Calculated properties

crystal	symmetry	experiment	functional	result
LaAgSi₂ (lanthanum silver silicide)	P2₁/m, monoclinic	-	r2SCAN meta-GGA	Si–Si nearest-neighbor distance 2.38 Å; nearest-neighbour Ag–Si distance 2.53 Å; nearest-neighbour La–Si distance 3.21 Å
intermetallic Ca₂Au₃Sn₂	R-3m, rhombohedral	-	r2SCAN meta-GGA	mean Bader atomic volume of calcium 13.5 Å3; mean Bader atomic volume of gold 28.0 Å3; mean Bader atomic volume of tin 24.6 Å3
Mg₃₀AlSnO₃₂ (magnesium aluminum tin oxide)	P4/mmm, tetragonal	-	r2SCAN shifted to the HSE06 gap	ordinary refractive index at 589 nm 1.84; refractive index along the c axis at 589 nm 1.83
CaNiO₃ (calcium nickel oxide)	P6₃mc, hexagonal	-	r2SCAN+U	electron effective mass m_n* (density of states) 9.0 m₀; effective density of states in the conduction band at 300 K 6.8e+20 cm⁻³; energy of the next conduction band above the lowest one 0.00 eV; hole eff. mass 1.7 m₀; hole density-of-states effective mass 1.7 m₀; effective density of states in the valence band at 300 K 5.8e+19 cm⁻³
RbNb₄Br₁₁ (rubidium niobium bromide)	Pmma, orthorhombic	-	r2SCAN+rVV10	formation enthalpy -1.22 eV per atom
hafnium titanate (HfTiO₄)	Cmmm, orthorhombic	HfTiO4 (Pbcn): density = 7.21 g/cm³; HfTiO4 (columbite-type (alpha-PbO2), disordered cations, Pbcn): bulk modulus = 147 GPa (ceramic, 300 K, high-pressure x-ray diffraction)	r2SCAN meta-GGA	shear elastic modulus 114 GPa; tensile modulus 294 GPa; Poisson ratio (ν) 0.29; D_calc 7.01 g/cm³; bulk modulus of elasticity 229 GPa; A^U 1.7
TaRuAs (tantalum ruthenium arsenide)	P-6m2, hexagonal	-	r2SCAN meta-GGA	atomic volume 15.2 Å³/atom
Sc7Mg5	Cm	-	r2SCAN meta-GGA	elastic tensor component C44 27.3 GPa; elastic tensor component C55 21.2 GPa; elastic tensor component C66 25.4 GPa; elastic tensor component C15 -0.8 GPa; elastic tensor component C25 0.0 GPa; elastic tensor component C35 -0.1 GPa
intermetallic ZrPt₄	Imma, orthorhombic	-	r2SCAN meta-GGA	average Bader charge of Zr 1.97 e; average Bader charge of Pt -0.49 e
MnRhSe₄ (manganese rhodium selenide)	P2/m, monoclinic	-	r2SCAN+rVV10	Mn 3d contribution to N(E_F) in states per eV per Mn atom 0.16; Rh 4d contribution to N(E_F) in states per eV per Rh atom 0.54; Se 4p contribution to N(E_F) in states per eV per Se atom 0.43
La₅GaSe₈ (lanthanum gallium selenide)	I-4, tetragonal	-	HSE06 hybrid DFT	calculated E_gap 1.67 eV
K3In4Br8	C2/m	-	r2SCAN+rVV10 shifted to the HSE06 gap	long-wavelength limit of the optical refractive index n_∞ 2.08; optical dielectric constant 4.34; n at 589 nm 2.14; long-wavelength birefringence 0.077; Δn at 589 nm 0.042; direct-transition absorption onset at α = 1 × 10⁴ cm⁻¹ 0.94 eV